Calculated properties

formula & symmetry & case & functional & remark & result & experiment \\
\hline
Sn3Mg2O8 & P6_3mc & temperature: 300 & Boltzmann equation in the hybrid HSE06 & - & direction-averaged lattice thermal conductivity κ_lat at 300 K from the HSE06 phonon BTE 11.36 W/m·K; min. principal κ_L (300 K, BTE, HSE06) 6.67 W/m·K; max-to-min anisotropy ratio of the phonon thermal conductivity at 300 K from HSE06 BTE calculations 2.05; avg. phonon linewidth/frequency (300 K, BTE, HSE06) 1.34 %; coherence (tunnelling) conductivity normalised to total κ_L at 300 K (HSE06 + BTE) 3.51 % & - \\
α-GaPO4 & P3121 & temperature: 300 & Boltzmann equation in the hybrid HSE06 & - & direction-averaged lattice thermal conductivity κ_lat at 300 K from the HSE06 phonon BTE 2.62 W/m·K; min. principal κ_L (300 K, BTE, HSE06) 2.14 W/m·K; max-to-min anisotropy ratio of the phonon thermal conductivity at 300 K from HSE06 BTE calculations 1.68; avg. phonon linewidth/frequency (300 K, BTE, HSE06) 3.68 %; coherence (tunnelling) conductivity normalised to total κ_L at 300 K (HSE06 + BTE) 15.46 % & - \\
MnMgTe2 & P-4m2 & temperature: 300 & Boltzmann equation in the hybrid HSE06 & without scattering by spins & direction-averaged lattice thermal conductivity κ_lat at 300 K from the HSE06 phonon BTE 12.13 W/m·K; min. principal κ_L (300 K, BTE, HSE06) 11.80 W/m·K; max-to-min anisotropy ratio of the phonon thermal conductivity at 300 K from HSE06 BTE calculations 1.08 & - \\
Mg4Te3Se & P-4m2 & temperature: 300 & Boltzmann equation in the hybrid HSE06 & - & direction-averaged lattice thermal conductivity κ_lat at 300 K from the HSE06 phonon BTE 11.30 W/m·K; min. principal κ_L (300 K, BTE, HSE06) 9.97 W/m·K; max-to-min anisotropy ratio of the phonon thermal conductivity at 300 K from HSE06 BTE calculations 1.20; avg. phonon linewidth/frequency (300 K, BTE, HSE06) 0.78 %; coherence (tunnelling) conductivity normalised to total κ_L at 300 K (HSE06 + BTE) 0.58 % & - \\
Hg2CuBS4 & I-4 & temperature: 300 & Boltzmann equation in the hybrid HSE06 & - & direction-averaged lattice thermal conductivity κ_lat at 300 K from the HSE06 phonon BTE 1.04 W/m·K; min. principal κ_L (300 K, BTE, HSE06) 0.89 W/m·K; max-to-min anisotropy ratio of the phonon thermal conductivity at 300 K from HSE06 BTE calculations 1.25; avg. phonon linewidth/frequency (300 K, BTE, HSE06) 4.50 %; coherence (tunnelling) conductivity normalised to total κ_L at 300 K (HSE06 + BTE) 13.00 % & - \\
strontium gallate & P6_3 & temperature: 300 & Boltzmann equation in the hybrid HSE06 & - & direction-averaged lattice thermal conductivity κ_lat at 300 K from the HSE06 phonon BTE 1.03 W/m·K; min. principal κ_L (300 K, BTE, HSE06) 1.02 W/m·K; max-to-min anisotropy ratio of the phonon thermal conductivity at 300 K from HSE06 BTE calculations 1.02; avg. phonon linewidth/frequency (300 K, BTE, HSE06) 3.82 %; coherence (tunnelling) conductivity normalised to total κ_L at 300 K (HSE06 + BTE) 55.53 % & - \\
double perovskite MoNiBa2O6 & - & temperature: 300 & Boltzmann equation in the hybrid HSE06 & without scattering by spins & direction-averaged lattice thermal conductivity κ_lat at 300 K from the HSE06 phonon BTE 5.78 W/m·K; min. principal κ_L (300 K, BTE, HSE06) 5.78 W/m·K; max-to-min anisotropy ratio of the phonon thermal conductivity at 300 K from HSE06 BTE calculations 1.00 & - \\
PKU-5 (Al4B6O15) & - & temperature: 300 & Boltzmann equation in the hybrid HSE06 & - & direction-averaged lattice thermal conductivity κ_lat at 300 K from the HSE06 phonon BTE 14.33 W/m·K; min. principal κ_L (300 K, BTE, HSE06) 10.14 W/m·K; max-to-min anisotropy ratio of the phonon thermal conductivity at 300 K from HSE06 BTE calculations 2.24; avg. phonon linewidth/frequency (300 K, BTE, HSE06) 0.84 %; coherence (tunnelling) conductivity normalised to total κ_L at 300 K (HSE06 + BTE) 3.07 % & - \\
GeMoO4 & C2/m & temperature: 300 & Boltzmann equation in the hybrid HSE06 & without scattering by spins & direction-averaged lattice thermal conductivity κ_lat at 300 K from the HSE06 phonon BTE 28.85 W/m·K; min. principal κ_L (300 K, BTE, HSE06) 24.09 W/m·K; max-to-min anisotropy ratio of the phonon thermal conductivity at 300 K from HSE06 BTE calculations 1.32 & - \\
Sr6YGaB6O18 & R-3 & temperature: 300 & Boltzmann equation in the hybrid HSE06 & - & direction-averaged lattice thermal conductivity κ_lat at 300 K from the HSE06 phonon BTE 1.69 W/m·K; min. principal κ_L (300 K, BTE, HSE06) 1.60 W/m·K; max-to-min anisotropy ratio of the phonon thermal conductivity at 300 K from HSE06 BTE calculations 1.17; avg. phonon linewidth/frequency (300 K, BTE, HSE06) 3.05 %; coherence (tunnelling) conductivity normalised to total κ_L at 300 K (HSE06 + BTE) 25.44 % & - \\
wadeite-type TiRb2Si3O9 & - & temperature: 300 & Boltzmann equation in the hybrid HSE06 & - & direction-averaged lattice thermal conductivity κ_lat at 300 K from the HSE06 phonon BTE 2.57 W/m·K; κ_L along the lowest-κ_L direction (HSE06, 300 K) 2.24 W/m·K; max-to-min anisotropy ratio of the phonon thermal conductivity at 300 K from HSE06 BTE calculations 1.44; avg. phonon linewidth/frequency (300 K, BTE, HSE06) 2.47 %; coherence (tunnelling) conductivity normalised to total κ_L at 300 K (HSE06 + BTE) 21.96 % & - \\
PbBi2Te4 & R-3m & temperature: 300 & Boltzmann equation in the hybrid HSE06+D3 & - & direction-averaged lattice thermal conductivity κ_lat at 300 K from the HSE06 phonon BTE 1.87 W/m·K; min. principal κ_L (300 K, BTE, HSE06) 1.44 W/m·K; max-to-min anisotropy ratio of the phonon thermal conductivity at 300 K from HSE06 BTE calculations 1.45; avg. phonon linewidth/frequency (300 K, BTE, HSE06) 1.70 %; coherence (tunnelling) conductivity normalised to total κ_L at 300 K (HSE06 + BTE) 7.00 % & - \\
lanthanum diselenide & P2_1/c & temperature: 300 & Boltzmann equation in the hybrid HSE06 & - & direction-averaged lattice thermal conductivity κ_lat at 300 K from the HSE06 phonon BTE 2.32 W/m·K; min. principal κ_L (300 K, BTE, HSE06) 2.08 W/m·K; max-to-min anisotropy ratio of the phonon thermal conductivity at 300 K from HSE06 BTE calculations 1.17; avg. phonon linewidth/frequency (300 K, BTE, HSE06) 1.51 %; coherence (tunnelling) conductivity normalised to total κ_L at 300 K (HSE06 + BTE) 6.97 % & - \\
Sr2SeS & R-3m & temperature: 300 & Boltzmann equation in the hybrid HSE06 & - & direction-averaged lattice thermal conductivity κ_lat at 300 K from the HSE06 phonon BTE 6.27 W/m·K; min. principal κ_L (300 K, BTE, HSE06) 6.21 W/m·K; max-to-min anisotropy ratio of the phonon thermal conductivity at 300 K from HSE06 BTE calculations 1.03; avg. phonon linewidth/frequency (300 K, BTE, HSE06) 1.20 %; coherence (tunnelling) conductivity normalised to total κ_L at 300 K (HSE06 + BTE) 1.30 % & - \\
monoclinic copper germanium sulfide & - & temperature: 300 & Boltzmann equation in the hybrid HSE06 & - & direction-averaged lattice thermal conductivity κ_lat at 300 K from the HSE06 phonon BTE 3.88 W/m·K; min. principal κ_L (300 K, BTE, HSE06) 3.50 W/m·K; max-to-min anisotropy ratio of the phonon thermal conductivity at 300 K from HSE06 BTE calculations 1.27; avg. phonon linewidth/frequency (300 K, BTE, HSE06) 4.27 % & thermal conductivity 1.2 W/(m K) (polycrystal, 298 K) \\
Cu2SiO3 & Cmc2_1 & temperature: 300 & Boltzmann equation in the hybrid HSE06 & relaxed again to a b axis 6% longer than its try's & direction-averaged lattice thermal conductivity κ_lat at 300 K from the HSE06 phonon BTE 3.56 W/m·K; min. principal κ_L (300 K, BTE, HSE06) 2.57 W/m·K; max-to-min anisotropy ratio of the phonon thermal conductivity at 300 K from HSE06 BTE calculations 1.88; avg. phonon linewidth/frequency (300 K, BTE, HSE06) 2.82 %; coherence (tunnelling) conductivity normalised to total κ_L at 300 K (HSE06 + BTE) 9.88 % & - \\
Bi2TeS2 & R3m & temperature: 300 & Boltzmann equation in the hybrid HSE06+D3 & - & direction-averaged lattice thermal conductivity κ_lat at 300 K from the HSE06 phonon BTE 1.98 W/m·K; min. principal κ_L (300 K, BTE, HSE06) 1.13 W/m·K; max-to-min anisotropy ratio of the phonon thermal conductivity at 300 K from HSE06 BTE calculations 2.13; avg. phonon linewidth/frequency (300 K, BTE, HSE06) 3.73 %; coherence (tunnelling) conductivity normalised to total κ_L at 300 K (HSE06 + BTE) 8.03 % & - \\
FeAs4 & P21/c & temperature: 300 & Boltzmann equation in the hybrid HSE06 & - & direction-averaged lattice thermal conductivity κ_lat at 300 K from the HSE06 phonon BTE 14.42 W/m·K; min. principal κ_L (300 K, BTE, HSE06) 13.31 W/m·K; max-to-min anisotropy ratio of the phonon thermal conductivity at 300 K from HSE06 BTE calculations 1.17; avg. phonon linewidth/frequency (300 K, BTE, HSE06) 0.34 %; coherence (tunnelling) conductivity normalised to total κ_L at 300 K (HSE06 + BTE) 2.06 % & - \\
HgMg3Te4 & P-43m & temperature: 300 & Boltzmann equation in the hybrid HSE06 & - & direction-averaged lattice thermal conductivity κ_lat at 300 K from the HSE06 phonon BTE 3.03 W/m·K; min. principal κ_L (300 K, BTE, HSE06) 3.03 W/m·K; max-to-min anisotropy ratio of the phonon thermal conductivity at 300 K from HSE06 BTE calculations 1.00; avg. phonon linewidth/frequency (300 K, BTE, HSE06) 1.58 %; coherence (tunnelling) conductivity normalised to total κ_L at 300 K (HSE06 + BTE) 2.87 % & - \\
CuHgInTe3 & Cm & temperature: 300 & Boltzmann equation in the hybrid HSE06 & - & direction-averaged lattice thermal conductivity κ_lat at 300 K from the HSE06 phonon BTE 1.95 W/m·K; min. principal κ_L (300 K, BTE, HSE06) 1.74 W/m·K; max-to-min anisotropy ratio of the phonon thermal conductivity at 300 K from HSE06 BTE calculations 1.29; avg. phonon linewidth/frequency (300 K, BTE, HSE06) 3.34 %; coherence (tunnelling) conductivity normalised to total κ_L at 300 K (HSE06 + BTE) 3.08 % & - \\
MgCa3Se4 & Cmmm & temperature: 300 & Boltzmann equation in the hybrid HSE06 & - & direction-averaged lattice thermal conductivity κ_lat at 300 K from the HSE06 phonon BTE 4.93 W/m·K; min. principal κ_L (300 K, BTE, HSE06) 4.52 W/m·K; max-to-min anisotropy ratio of the phonon thermal conductivity at 300 K from HSE06 BTE calculations 1.15; avg. phonon linewidth/frequency (300 K, BTE, HSE06) 2.80 %; coherence (tunnelling) conductivity normalised to total κ_L at 300 K (HSE06 + BTE) 6.00 % & - \\
Ba2SrThTe7 & Imm2 & temperature: 300 & Boltzmann equation in the hybrid HSE06 & - & direction-averaged lattice thermal conductivity κ_lat at 300 K from the HSE06 phonon BTE 0.46 W/m·K; min. principal κ_L (300 K, BTE, HSE06) 0.40 W/m·K; max-to-min anisotropy ratio of the phonon thermal conductivity at 300 K from HSE06 BTE calculations 1.31; avg. phonon linewidth/frequency (300 K, BTE, HSE06) 6.49 %; coherence (tunnelling) conductivity normalised to total κ_L at 300 K (HSE06 + BTE) 30.25 % & - \\
tin(IV) selenite & P2_1/c & temperature: 300, grain: 50 & Boltzmann equation in the hybrid HSE06 & - & direction-averaged lattice thermal conductivity κ_lat at 300 K from the HSE06 phonon BTE 4.18 W/m·K; min. principal κ_L (300 K, BTE, HSE06) 3.07 W/m·K; max-to-min anisotropy ratio of the phonon thermal conductivity at 300 K from HSE06 BTE calculations 1.71; avg. phonon linewidth/frequency (300 K, BTE, HSE06) 2.12 %; coherence (tunnelling) conductivity normalised to total κ_L at 300 K (HSE06 + BTE) 5.68 %; κ_l,avg (HSE06, T = 300 K, grain size 50 nm) 2.5 W/m·K & - \\
Mg2SnSiP4 & I-4 & temperature: 300 & Boltzmann equation in the hybrid HSE06 & - & direction-averaged lattice thermal conductivity κ_lat at 300 K from the HSE06 phonon BTE 17.30 W/m·K; min. principal κ_L (300 K, BTE, HSE06) 17.13 W/m·K; max-to-min anisotropy ratio of the phonon thermal conductivity at 300 K from HSE06 BTE calculations 1.01; avg. phonon linewidth/frequency (300 K, BTE, HSE06) 0.60 %; coherence (tunnelling) conductivity normalised to total κ_L at 300 K (HSE06 + BTE) 0.51 % & - \\
MnMg2BiO6 & P1 & temperature: 300 & Boltzmann equation in the hybrid HSE06 & without scattering by spins & direction-averaged lattice thermal conductivity κ_lat at 300 K from the HSE06 phonon BTE 7.54 W/m·K; min. principal κ_L (300 K, BTE, HSE06) 5.92 W/m·K; max-to-min anisotropy ratio of the phonon thermal conductivity at 300 K from HSE06 BTE calculations 1.46 & - \\
TiSc2O5 & Cmc2_1 & temperature: 300 & Boltzmann equation in the hybrid HSE06 & - & direction-averaged lattice thermal conductivity κ_lat at 300 K from the HSE06 phonon BTE 9.12 W/m·K; min. principal κ_L (300 K, BTE, HSE06) 8.00 W/m·K; max-to-min anisotropy ratio of the phonon thermal conductivity at 300 K from HSE06 BTE calculations 1.23; avg. phonon linewidth/frequency (300 K, BTE, HSE06) 2.23 %; coherence (tunnelling) conductivity normalised to total κ_L at 300 K (HSE06 + BTE) 6.99 % & - \\
Sr6ScGaB6O18 & R-3 & temperature: 300 & Boltzmann equation in the hybrid HSE06 & - & direction-averaged lattice thermal conductivity κ_lat at 300 K from the HSE06 phonon BTE 2.13 W/m·K; min. principal κ_L (300 K, BTE, HSE06) 1.92 W/m·K; max-to-min anisotropy ratio of the phonon thermal conductivity at 300 K from HSE06 BTE calculations 1.32; avg. phonon linewidth/frequency (300 K, BTE, HSE06) 2.53 %; coherence (tunnelling) conductivity normalised to total κ_L at 300 K (HSE06 + BTE) 20.41 % & - \\
magnesium antimonate & P-31m & temperature: 300 & Boltzmann equation in the hybrid HSE06 & - & direction-averaged lattice thermal conductivity κ_lat at 300 K from the HSE06 phonon BTE 11.75 W/m·K; κ_L along the lowest-κ_L direction (HSE06, 300 K) 6.74 W/m·K; lattice thermal conductivity anisotropy κ_max/κ_min at 300 K (HSE06) 2.11; mean relative phonon linewidth at 300 K (HSE06) 1.4 %; coherence (tunnelling) conductivity normalised to total κ_L at 300 K (HSE06 + BTE) 2.18 % & - \\
Mg3Se2S & P-3m1 & temperature: 300 & Boltzmann equation in the hybrid HSE06 & - & direction-averaged lattice thermal conductivity κ_lat at 300 K from the HSE06 phonon BTE 4.33 W/m·K; κ_L along the lowest-κ_L direction (HSE06, 300 K) 4.21 W/m·K; lattice thermal conductivity anisotropy κ_max/κ_min at 300 K (HSE06) 1.04; mean relative phonon linewidth at 300 K (HSE06) 2.9 %; coherence (tunnelling) conductivity normalised to total κ_L at 300 K (HSE06 + BTE) 5.95 % & - \\
chalcopyrite-type zinc tin phosphide & - & temperature: 300 & Boltzmann equation in the hybrid HSE06 & - & direction-averaged lattice thermal conductivity κ_lat at 300 K from the HSE06 phonon BTE 37.56 W/m·K; min. principal κ_L (300 K, BTE, HSE06) 36.91 W/m·K; max-to-min anisotropy ratio of the phonon thermal conductivity at 300 K from HSE06 BTE calculations 1.05; avg. phonon linewidth/frequency (300 K, BTE, HSE06) 0.36 %; coherence (tunnelling) conductivity normalised to total κ_L at 300 K (HSE06 + BTE) 0.53 % & thermal conductivity 4.2 W/(m K) (polycrystal, 300 K, flash thermal diffusivity) \\
SnIn2Te & I-42d & temperature: 300 & Boltzmann equation in the hybrid HSE06 & k-mesh untested & direction-averaged lattice thermal conductivity κ_lat at 300 K from the HSE06 phonon BTE 4.03 W/m·K; min. principal κ_L (300 K, BTE, HSE06) 3.78 W/m·K; max-to-min anisotropy ratio of the phonon thermal conductivity at 300 K from HSE06 BTE calculations 1.10 & - \\
cubic spinel zinc indate & - & temperature: 300 & Boltzmann equation in the hybrid HSE06 & - & direction-averaged lattice thermal conductivity κ_lat at 300 K from the HSE06 phonon BTE 17.09 W/m·K; min. principal κ_L (300 K, BTE, HSE06) 17.09 W/m·K; max-to-min anisotropy ratio of the phonon thermal conductivity at 300 K from HSE06 BTE calculations 1.00; avg. phonon linewidth/frequency (300 K, BTE, HSE06) 1.61 %; coherence (tunnelling) conductivity normalised to total κ_L at 300 K (HSE06 + BTE) 2.57 % & - \\